Computed values

EV93 run on AcO6ScTe (#149), (11-20)-oriented surface, film thickness 10.7 Å finished: electron affinity = 3.28 eV
PET-OMAD-S (machine-learned potential) run on InKTe2 (#140), (100)-oriented surface, film thickness 17.1 Å finished: surface energy = 0.17 J/m²
hybrid DFT (HSE06) run on Sn2Ti (#70), point defect V_Ti^0, calculated in a cell of 36 atoms finished: density of states within about 0.4 eV of the Fermi level = 0.485 states/eV per atom
r2SCAN0 run on Ca2InLaS3Se (#6) finished: energy of mixing from Ca2LaInSe4 and Ca2LaInS4 in the P2/m structure = 0.877 meV/atom
rVV10 run on ordered In0.125Ga0.875Se0.5S0.5 (#6), point defect V_S^0 (site 2 of 4), 32-atom supercell, elemental reference states finished: defect formation energy = 3.01 eV
r2SCAN+D3(BJ) run on SiTe3Y (#162) finished: hole mass (harmonic mean over directions) = 0.411 m_e
sX-LDA run on CeO4Sr2 (#55), (100)-oriented surface, film thickness 12.1 Å finished: computed smallest direct gap = 3.393 eV
DFT-PBEsol run on CaGe2O5 (Pbam), Cr substituting for Ge (6-fold site), 1 in 8 finished: computed gap between filled and empty levels = 0.000 eV
DFT (r2SCAN) run on O6PbSc2Zr (#31), point defect S_O (site 1 of 4), 1-in-24 replacement finished: computed widest gap near the Fermi level = 3.002 eV, computed gap between filled and empty levels = 3.002 eV
PBE0-1/3 run on AgMnO2 (C2/m) (remark: not the ground state) finished: computed widest gap near the Fermi level = 3.365 eV, computed gap between filled and empty levels = 3.365 eV, largest spin moment on one atom = 3.813 μB [expt.: band gap = 1.43 eV (powder, indirect optical transition)]
mBEEF run on Pt2Te (P63/mmc), (0001) surface, 13.0 Å film finished: work function = 5.06 eV
hybrid DFT (HSE06) run on ScZn2 (P63/mmc) finished: density of states within about 0.4 eV of the Fermi level = 0.564 states/eV per atom
r2SCAN+D3(BJ) run on Zr2Sn3Se10 (C2/m), sheet, 1 layer finished: computed smallest direct gap = 1.247 eV
DFT (r2SCAN) run on Ge2NiSr (#10), point defect V_Ge^0 (site 3 of 3), calculated in a cell of 32 atoms finished: mean outward shift of the defect site's first shell of neighbours = 0.107 Å, largest shift of a host atom = 0.212 Å
DFT (r2SCAN) run on Ag3La2Ni (#25) finished: volume = 23.5 Å³ per atom
DFT (r2SCAN) run on IrPt3Sb8 (#148), point defect He_i^0, calculated in a cell of 24 atoms finished: largest shift of a host atom = 0.222 Å